Computed values

vdW-DF-C09 run on CuAlGeSe4 (I-4) finished: harmonic average of the effective mass of holes over crystal directions = 0.290 m_0
PET-MAD-S 1.6+D3(BJ) (machine-learned potential) run on rhombohedral Y2ScInN4 (R3m, rhombohedral) finished: C44 = 95.87 GPa
r²SCAN+SOC run on AgInTe2 (R-3m) finished: atomic volume = 27.3 Å3/atom [experiment: AgInTe2 (I-42d): volume 33.02 Å³/atom (diffraction)]
r²SCAN run on monoclinic Ga2Al2N3Sb (Pm, monoclinic), biaxially strained by -2.25% in the (001) plane finished: atomic volume = 14.4 Å3/atom
rev-vdW-DF2 run on hexagonal NbPI (P-6m2, hexagonal), under an applied pressure of 2 GPa finished: atomic volume = 22.0 Å3/atom
GGA-PBEsol run on tetragonal BaInAs (I41md, tetragonal) finished: cell parameter a = 4.876 angstrom, unit-cell parameter c = 15.74 angstrom, mass per unit volume = 5.805 g/cc, average distance from each atom to its closest neighbor = 2.943 angstrom
PET-MAD-S 1.6 (machine-learned potential) run on monoclinic In3B5As8 (Pm, monoclinic) finished: modulus of rigidity (Hill average) = 25.53 GPa, Young's modulus (Voigt–Reuss–Hill average) = 59.37 GPa, Poisson's ratio (Voigt–Reuss–Hill average) = 0.163, polycrystalline longitudinal elastic wave velocity v_l = 3.474 km s⁻¹, shear sound speed (polycrystalline) = 2.205 km s⁻¹, θ_D from elastic constants = 267.2 K
WC run on natroxalate (NaCO2), +1% uniaxial strain parallel to [010] finished: E_strained − E_unstrained = 0.295 meV atom⁻¹, σ (uniaxial, tension positive) = 0.785 GPa
optB88-vdW run on tetragonal Ca2ZnN2 (I4/mmm, tetragonal), +1.2% uniaxial strain parallel to [110] finished: E_strained − E_unstrained = 0.960 meV atom⁻¹, σ (uniaxial, tension positive) = 1.622 GPa
GGA-PBEsol run on smithsonite (ZnCO3) (R-3c), -3.6% uniaxial strain along [0001], other dimensions held finished: lowest Γ-point phonon frequency excluding acoustic modes (imaginary reported as negative) = 144.8 cm^-1, average electronic part of the relative permittivity = 3.521, long-wavelength index of refraction (isotropic average) = 1.876, birefringence (n_e − n_o) = -0.267 [experiment: unstrained ZnCO3 (R-3c): refractive index 1.7; unstrained ZnCO3 (smithsonite, R-3c): size of the birefringence 0.225 (at 589 nm, uniaxial negative)]
r²SCAN run on tetragonal SiSn (I-4m2, tetragonal) finished: density of states within about 0.2 eV of the Fermi energy = 0.383 states/eV per atom, mean Fermi speed = 12.76 10⁵ m/s
DFT-LDA run on SrSn2 (P6/mmm) (remark: doubtful) finished: mean Fermi speed = 7.175 10⁵ m/s
r²SCAN run on TaNbS5 (I4mm) finished: atomic volume = 34.1 Å3/atom
PET-OMAD-S (machine-learned potential) run on orthorhombic cadmium silicon diarsenide (Aem2, orthorhombic) (remark: without LO-TO splitting) finished: highest phonon wavenumber at q = 0 (without LO–TO splitting) = 395 cm^-1
SevenNet-l3i5+D3(BJ) (machine-learned potential) run on tetragonal Zn4HfSiO8 (I-4, tetragonal) finished: enthalpy of formation = -2.10 eV atom⁻¹
MS2 run on hexagonal In2CO (P-6m2, hexagonal) finished: density of states within about 0.2 eV of the Fermi energy = 0.112 states/eV per atom
PBE+rVV10L run on trigonal WMoSe2Te2 (P3m1, trigonal), under biaxial strain of -1.5% in the (0001) plane, other dimensions fixed (remark: doubtful: the k-points may have missed a band edge, or a crossing of bands) finished: m_e* = 0.42 m_0
HSE06@PBE run on GaAl2As3 (P3m1) finished: calculated E_g = 1.90 eV
PET-OMat-S (machine-learned potential) run on cubic SnZr5N8 (F-43m, cubic) finished: enthalpy of formation = -1.31 eV atom⁻¹
GGA-PBEsol run on rhombohedral Sc2FeBiO6 (R3, rhombohedral) finished: enthalpy of formation = -2.37 eV atom⁻¹
optB88-vdW run on orthorhombic CuBiSCl2 (Cmcm, orthorhombic) finished: atomic volume = 22.5 Å3/atom [experiment: volume 21.81 Å³/atom (diffraction)]
GGA-PBEsol run on hexagonal La2MoN2O2 (P-6m2, hexagonal) finished: cell parameter a = 3.484 angstrom, unit-cell parameter c = 9.871 angstrom, mass per unit volume = 6.943 g/cc, average distance from each atom to its closest neighbor = 2.210 angstrom, minimum distance from La to its nearest neighbors = 2.363 angstrom, maximum distance from La to its first-shell neighbors = 2.586 angstrom
GFN1-xTB (tight binding) run on orthorhombic TaMo3Se8 (Imm2, orthorhombic), biaxially strained by -1% in the (010) plane finished: density of states within about 0.4 eV of the Fermi energy = 0.307 states/eV per atom, E_strained − E_unstrained = 1.998 meV atom⁻¹, average of the two in-plane principal stresses (tension taken as positive) = -1.704 GPa
DFT-LDA run on tetragonal FeNiO2 (P4/mmm, tetragonal) (remark: doubtful) finished: density of states within about 0.4 eV of the Fermi energy = 1.111 states/eV per atom, degree of spin polarisation around E_F = -57.48 %
GW (G0W0 from PBE) run on orthorhombic Li5PS4Cl2 (Amm2, orthorhombic), -0.75% uniaxial strain parallel to [010] finished: calculated minimum direct band gap = 4.724 eV
HSE06@PBE run on BiInSTe2, sheet (remark: doubtful) finished: ionization potential (IP) = 5.83 eV
GFN1-xTB (tight binding) run on elemental silicon-I (remark: without LO-TO splitting) finished: highest phonon wavenumber at q = 0 (without LO–TO splitting) = 440 cm^-1 [experiment: highest zone-centre phonon 520 cm⁻¹ (Raman scattering)]
GGA-PBEsol run on vanadium(III) oxide bromide, sheet finished: density of states within about 0.2 eV of the Fermi energy = 0.792 states/eV per atom, degree of spin polarisation around E_F = 99.61 %, maximum local spin moment = 1.476 μ_B
GGA-PBE run on γ-Si3N4 (Fd-3m) finished: atomic volume = 8.4 Å3/atom [experiment: Si3N4 (P63/m): volume 10.39 Å³/atom (200 K, diffraction)]
GGA-PBE run on ilmenite nickel titanium oxide, -1.2% uniaxial strain parallel to [1-100] finished: maximum local spin moment = 1.526 μ_B, E_strained − E_unstrained = 1.100 meV atom⁻¹, σ (uniaxial, tension positive) = -2.637 GPa [experiment: unstrained NiTiO3 (trigonal, R-3): ordered moment 2.2 μB (for Ni, 4.2 K)]
PBE+D3(BJ) run on rhombohedral BiSc3Se2Te4 (R3m, rhombohedral) finished: mass per unit volume = 5.999 g/cc, average distance from each atom to its closest neighbor = 2.838 angstrom, cell parameter a = 4.055 angstrom, unit-cell parameter c = 59.01 angstrom, average Sc-site bond length (6 nearest neighbors) = 2.861 angstrom
PBE0@PBE run on CdI2-type stannic selenide finished: calculated E_g = 1.54 eV [experiment: band gap 1.0 eV (CdI2 type (C6), indirect)]